Computed values

Crystal	Space group	System	experiment	Method	Result
monoclinic Li-Mg-Sn compound LiMg2Sn	Cm, monoclinic	-	-	GGA-PBEsol	electronic DOS in a window of about ±0.2 eV centered on the Fermi energy 0.319 states/eV per atom; average electron speed at the Fermi level 9.222 10⁵ m/s
orthorhombic rubidium platinum sulfide (Rb2PtS2)	Immm, orthorhombic	(100) surface plane, slab thickness = 7.4 Å	-	PET-MAD-S 1.6 (machine-learned potential)	specific surface energy 1.0 J m-2
monoclinic In5Al3P7As	Cm, monoclinic	-	-	SevenNet-0 (machine-learned potential)	arithmetic mean of the Voigt and Reuss shear moduli 28.73 GPa; VRH-averaged elastic modulus E 75.01 GPa
Pd2GeSi	P21	(100) surface, 4.9 Å film	-	r²SCAN	vacuum work function 4.5 eV
orthorhombic vanadium tungsten silicide (VW2Si6)	Fmmm, orthorhombic	(001) surface plane, slab thickness = 6.8 Å	-	GGA-PBE	electronic DOS in a window of about ±0.2 eV centered on the Fermi energy 0.740 states/eV per atom
Sr2ZrSnO6	I4/m	-	-	GGA-PBEsol	average electron effective mass 0.51 m_e
pyrite-type PtP2	Pa-3, cubic	(001) surface plane, slab thickness = 8.6 Å	-	GGA-PBE	vacuum work function 5.2 eV
orthorhombic GeSe	-	2D slab, 3-layer	GeSe (Pnma): band gap = 1.26 eV (nanostructure, 4 layers, diffuse reflectance)	DFT-LDA	theoretical energy band gap 0.9 eV